ordered Si2.5Ge0.5N4 [No. 6] (-2.4% uniaxial strain along [010]) was studied in PET-MAD-S 1.6 (machine-learned potential), where its volume per atom equals 11 A^3/atom.
Within r2SCAN meta-GGA, AlFe2O4 [No. 74] (remark: not the ground state) is found to have a density of 4.732 g cm⁻³, an average nearest-neighbor distance of 1.933 Å, a lattice parameter a of 5.791 Å, a b-axis length of 5.794 Å, a c-axis length of 8.477 Å and a mean first-shell distance at the Fe site of 2.013 Å.
Within DFT (PBE), CrTi6C4Nb [No. 187] is found to have a volume per atom of 13 A^3/atom.
Within HSEsol, MgZnO2 [P3m1] is found to have a calculated band gap E_g of 3.4 eV. In the lab, Mg0.5Zn0.5O (alloy) shows a band gap of 4.5 eV (film).
Within DFT-LDA, a sheet of BiOI (bismuthyl iodide) (+3% uniaxial strain along a shortest lattice vector, other dimensions held) is found to have an average nearest-neighbor distance of 2.658 Å, a geometric thickness (center to center of the outermost atoms) of 5.946 Å, a shortest I–neighbor distance in the first coordination shell of 3.339 Å and a longest I–neighbour distance in the first coordination sphere of 4.173 Å.
Within r2SCAN+rVV10, LaAgCs2Cl6 [No. 225] is found to have a calculated min. direct gap of 4.108 eV.
Nb2SrPb3O9 [No. 164] was studied in DFT (PBEsol), where its density equals 7.373 g cm⁻³, its average nearest-neighbor distance equals 2.109 Å, its lattice parameter a equals 5.797 Å, its c-axis length equals 8.041 Å and its mean first-shell distance at the Pb site equals 2.811 Å.
ordered GaP0.6As0.4 [No. 160] was studied in DFT (PBEsol), where its density equals 4.657 g cm⁻³, its average nearest-neighbor distance equals 2.372 Å, its lattice parameter a equals 3.907 Å, its c-axis length equals 47.85 Å and its average nearest-neighbor distance at the 4-coordinate Ga site equals 2.393 Å.
Within DFT (PBEsol), marcasite-type OsP2 [Pnnm] is found to have a volume per atom of 15 A^3/atom. Experimentally, OsP2 (Pnnm) has a volume of 14.64 Å³/atom (diffraction).
Within WC, thortveitite-type magnesium diarsenate (+2% uniaxial strain along [100]) is found to have a CBM effective mass of 0.39 m_0.
Within PET-OMat-S (machine-learned potential), NiCo2Mn [No. 99] is found to have a ΔH_f of 0.0 eV atom⁻¹.
Within PET-OMat-S (machine-learned potential), Ge5SiN8 [F-43m] (+1.5% uniaxial strain along [111]) is found to have an energy relative to the unstrained structure of 3.438 meV per atom and a tension-positive uniaxial stress of 7.378 GPa.
PtIrGeSi [No. 11] (-4.5% uniaxial strain along [010]) was studied in DFT (PBEsol), where its calculated band gap E_g equals 0.0 eV.
Within GW (G₀W₀@PBE), cubic zirconium oxide (at 3 GPa) is found to have a calculated band gap E_g of 4.7 eV. In experiments on ZrO2 (cubic fluorite, Fm-3m) at ambient pressure, the band gap is 5.8 eV (indirect).
t-tellurium was studied in DFT-LDA (remark: doubtful), where its c44 equals 49.89 GPa, its Hill-averaged Poisson ratio equals 0.243, its longitudinal sound velocity v_l (polycrystalline) equals 3.352 km/s, its polycrystalline transverse sound velocity equals 1.954 km/s and its θ_D from the mean sound velocity equals 204.5 K. Measurements on Te (P3121) find a C44 of 32.7 GPa (trigonal, single crystal, 298 K), a Poisson's ratio of 0.33 (hexagonal), a longitudinal speed of sound of 2610 m/s, a transverse speed of sound of 1.41 km/s (polycrystal, 98% dense, ultrasonic pulse-echo) and a Debye temperature of 153 K (low-temperature value).
CuNd2S4 [No. 139] was studied in r2SCAN meta-GGA, where its maximum local spin moment equals 2.749 μB.